* pyrochlore Y2Ti2O7: SCAN C33 363 GPa, C44 107 GPa, C66 107 GPa [experiment: C44 97.18 GPa (single crystal, resonant ultrasound spectroscopy)]
* Nb5Ga3 (I4/mcm, #140): r²SCAN0 atomic volume 16.6 Å³ per atom [experiment: volume 16.78 Å³/atom (diffraction)]